First-principles data

HfSi3O8 (C2/m)
functional: LAK
atomic volume: 8.9 Å3/atom

Sc3As2S (No. 71), pressure: 5 GPa
functional: DFT (PBEsol)
atomic volume: 18.0 Å3/atom

germanium (Ge), pressure: 1 GPa
functional: r2SCAN+D3(BJ)
atomic volume: 22.3 Å3/atom
experiment: Ge (Fd-3m) at ambient pressure: volume = 22.64 Å³/atom (298 K, diffraction)

Hg3ZnS2Te2 (Pmm2), -2.4% biaxial strain in the (001) plane
functional: DFT (PBEsol)
atomic volume: 27.6 Å3/atom